First-principles data

orthorhombic Ni$_3$Sb [Pmmn, no. 59], r2SCAN cell and atomic positions, with b > c > a; PBEsol + Boltzmann transport with a constant mean free path (remark: the same calculation in r2SCAN missed its lab check); ordinary low-field Hall coefficient R$_H$ for B ∥ a at 295 K (negative for electrons): 0.704 ×10⁻¹⁰ m³/C; 295 K ordinary Hall coeff. (low field, B along b, − for electrons, + for holes): -0.528 ×10⁻¹⁰ m³/C; low-field ordinary R$_H$ (295 K, H ∥ c): 0.142 ×10⁻¹⁰ m³/C; 295 K ordinary Hall coeff. (low field, avg. over directions, − for electrons, + for holes): 0.106 ×10⁻¹⁰ m³/C
hexagonal ZnO [P6$_3$mc, no. 186], vacant oxygen site at the (10-10) IDB* boundary between domains of opposite polarity, net charge 0 e; PBEsol on r2SCAN geometries (remark: not checked against measurements); segregation energy at the site closest to the fault plane (negative = bound): -0.058 eV; segregation energy at the lowest-energy site near the fault (negative = bound): -0.085 eV
TaIrSi [Pnma], axes b < a < c; r2SCAN meta-GGA; unit-cell edge length a: 6.400 Å; b lattice parameter: 3.781 Å; cell parameter along the c axis: 7.276 Å; vs measured: a = 6.381, b = 3.787, c = 7.268 Å (diffraction, on the paper's own axes)
Sn substituting for one Ta atom at a depth of 2.2 Å in Ta(110); RPBE on rescaled rev-vdW-DF2 geometries (remark: the same calculation in rev-vdW-DF2 missed its lab check on pure metals); substitutional defect formation energy with chemical potentials from solid α-Sn and solid Ta: 0.46 eV; energy of segregation from the corresponding site 4.6 Å deep to this site (negative if favorable): 0.53 eV
trigonal NiMoP$_8$ [P-31c, no. 163], geometry optimized at the r²SCAN level; LAK + Boltzmann transport with a constant mean free path (remark: not checked against measurements); transverse Lorentz-force magnetoresistance Δρ/ρ (mean over three axes, B × MFP = 100 T nm): 8.2 %; transverse Lorentz-force magnetoresistance Δρ/ρ (mean over three axes, B × MFP = 1000 T nm): 210 %; orbital contribution to the longitudinal magnetoresistance at Bλ = 100 T nm, averaged over x, y and z: 4.8 %; orbital contribution to the longitudinal magnetoresistance at Bλ = 1000 T nm, averaged over x, y and z: 58 %
the gas-phase dissociative ionization e⁻ + Ta(GeH3)Cl4 → Ta(GeH3)Cl3⁺ + Cl + 2 e⁻; r2SCAN-D4//ωB97X-D3(BJ) (remark: not checked against measurements); thermodynamic threshold energy at 0 K: 11.00 eV
H-covered Mo(110) at a coverage of 21.5 H atoms/nm², starting from the clean surface, reaction H(g) → H(surface), 0.84 nm² supercell; RPBE//r2SCAN+rVV10 (remark: r2SCAN+rVV10 missed its lab check); ΔE$_r$ averaged over coverage from 0 to this value: -2.61 eV
the gas-phase dissociative ionization e⁻ + Pt(cod) → Pt⁺ + cod + 2 e⁻, cod: 1,5-cyclooctadiene; PBE0-D3(BJ)//ωB97X-D3(BJ) (remark: not checked against measurements; includes a large, rough spin-orbit shift); thermodynamic threshold energy at 0 K: 11.51 eV
gas-phase reaction Y(OAc)3 → Y(OAc)2 + OAc; ωB97M(2)//PBE0-D3(BJ) (remark: not checked against measurements; the functionals disagree widely); ΔH$_{diss}$(298 K) of the bond: 596.8 kJ mol⁻¹
amorphous In-Ga-Zn-O (In:Ga:Zn = 3:1:2), O vacancy (charge +1; the missing O was bonded to 3 In; nearest metals In at 2.1 Å, In at 2.3 Å, In at 3.0 Å, Zn at 3.4 Å and Zn at 3.4 Å); HSE06 on r2SCAN geometries (remark: not checked against measurements; a learned potential made the glass; it may ionize in a larger cell; this form is never the stable one in HSE06); standard deviation σ of the entire In, Ga and H hyperfine pattern in ESR: 479.5 mT; rms width of the whole ESR spectrum from In, Ga and H hyperfine coupling with the dominant nucleus omitted: 52.5 mT; PR_spin (fraction of cell, ≈170 atoms): 0.031
clean TiN(100), reaction Mo(PhEt)2 → C16H19Mo* + H* (by C-H scission, on the surface's metal atoms; Mo(PhEt)2 = bis(ethylbenzene)molybdenum) at a full inhibitor layer of pyridine (bound by pyridine → C5H4N* + ½ H2; 4.5 per nm²), less one molecule per cell,, at a gas pressure of 10 Pa, in a 1.78 nm² simulation cell; transition-state theory on optB88-vdW//r2SCAN+rVV10 (remark: not checked against measurements; a structure isn't fully relaxed; an unconfirmed saddle; with estimated vibrations); decadic logarithm of the reaction probability per incident molecule at 250 °C: -17.5
2H-AlN, B$_{\mathrm{i}}$ center, +3 charge state, 1 × 10²⁰ defects per cm³, excluding scattering by free carriers, isotropic average; HSE06 (partly with r2SCAN force constants) + T-matrix and Boltzmann transport (remark: the same calculation in r2SCAN missed its lab check on dopants that give free carriers; the defect's scattering is probably a little low; from a small supercell, whose images affect the defect strongly); lattice contribution to thermal conductivity at 300 K including boundary scattering with L$_b$ = 20 nm: 23.7 W/m·K; lattice contribution to thermal conductivity at 300 K including boundary scattering with L$_b$ = 100 nm: 43.4 W/m·K; lattice contribution to thermal conductivity at 300 K including boundary scattering with L$_b$ = 1000 nm: 73.5 W/m·K